First-principles data

DFT (PBEsol) predicts that NiPRh in No. 216 has a volume of 12.7 Å³ per atom.

HSE06 hybrid DFT gives gamma-NOTa a volume of 13.4 Å³ per atom. Measurements on it find a volume of 13.51 Å³/atom (diffraction).

DFT-LDA predicts that NiCuTe in F-43m (at 15 GPa) has a volume of 14.4 Å³ per atom.

DFT (PBEsol) gives HfNiPtZn in No. 216 (biaxial ε_∥ = -1%, (111) plane) a volume of 14.7 Å³ per atom.

r2SCAN meta-GGA gives As₂EuMg₂ in No. 164 (biaxial ε_∥ = -0.5%, (0001) plane) a volume of 24.1 Å³ per atom.

HSE06 hybrid DFT predicts that NiO in No. 166 (-0.75% axial strain in the [112̄0] direction) has a volume of 9.1 Å³ per atom. Experiment gives unstrained NiO (Fm-3m) a volume of 9.11 Å³/atom (diffraction).

BEEF-vdW gives AlAsSeZn in No. 160 (biaxial ε_∥ = -1.5%, (0001) plane) a volume of 23.3 Å³ per atom.

r2SCAN+rVV10+SOC gives Mo₂Se₂Te₄W in No. 156 a volume of 24.6 Å³ per atom.

r2SCAN meta-GGA predicts that MgO in No. 156 has a volume of 11.9 Å³ per atom. Measurements on MgO (Fm-3m) find a volume of 9.35 Å³/atom (300 K, diffraction).

HSE06 hybrid DFT predicts that hexagonal La₂O₃ in No. 164 (-1.5% axial strain in the [11̄00] direction) has a volume of 16.3 Å³ per atom. Experiment gives unstrained La2O3 (Ia-3) a volume of 18.62 Å³/atom (diffraction).

r2SCAN meta-GGA predicts that MgSnTe₂ in No. 156 has a volume of 34.3 Å³ per atom.

vdW-DF2 gives BrCs₃O₄S in No. 215 a volume of 29.9 Å³ per atom.

DFT (PBEsol) gives Co₆Sc₃TiZr₂ in No. 65 a volume of 14.7 Å³ per atom.

HSE06 hybrid DFT predicts that Al₂GaHf in No. 139 has a volume of 17.2 Å³ per atom.

HSE06 hybrid DFT predicts that BeGeAs2 in I-42d has a volume of 19.7 Å³ per atom.

PET-OMat-S (machine-learned potential) gives roquesite (CuInS₂) a volume of 21.7 Å³ per atom. When CuInS2 (I-42d) is measured, the volume is 21.04 Å³/atom (diffraction).

MACE-MPA-0 (machine-learned potential) predicts that CeHTe in No. 194 has a volume of 21.3 Å³ per atom.

HSE06 hybrid DFT predicts that FeNi in No. 12 (remark: doubtful: it relaxed to a cell whose proportions differ from the given one's by over 8%) has a volume of 11.9 Å³ per atom. In experiments on FeNi (P4/mmm), the volume is 11.49 Å³/atom (diffraction).

PET-OMat-S (machine-learned potential) gives NiRuW₂ in No. 25 (+2% axial strain in the [001] direction) a volume of 14.4 Å³ per atom.

r2SCAN meta-GGA predicts that BaGeP₂S₈ in No. 12 has a volume of 23.8 Å³ per atom.

DFT (PBEsol) gives Co₃IrNb₄ in No. 139 a volume of 14.2 Å³ per atom.

DFT (PBEsol) predicts that ordered Mg₀.₅Hg₀.₅Se in No. 156 has a volume of 27.6 Å³ per atom.

r2SCAN meta-GGA predicts that AgInMgSi in No. 8 has a volume of 20.7 Å³ per atom.

MS1 predicts that AlCa₂NO₂ in No. 36 has a volume of 15.0 Å³ per atom.

r2SCAN meta-GGA predicts that Mo₃Nb₂Ta in No. 38 has a volume of 16.7 Å³ per atom.

r2SCAN+D3(BJ) gives In2SSe2 in C2/m a volume of 25.0 Å³ per atom.

r2SCAN0 gives As₂Ga₄SeSn in No. 121 a volume of 24.3 Å³ per atom.

DFT-LDA gives Be₅Sc in No. 191 a volume of 9.9 Å³ per atom.

DFT (PBEsol) gives CHf₂N₂Ti in No. 139 a volume of 11.0 Å³ per atom.

HSE06 hybrid DFT predicts that Cd₄Hg₂STe₅ in No. 156 (biaxial ε_∥ = +2%, (0001) plane) has a volume of 34.5 Å³ per atom.

MACE-MPA-0 (machine-learned potential) gives Al₅V₂Zn in No. 65 a volume of 14.2 Å³ per atom.

r2SCAN+SOC gives BaMg in No. 227 a volume of 36.3 Å³ per atom.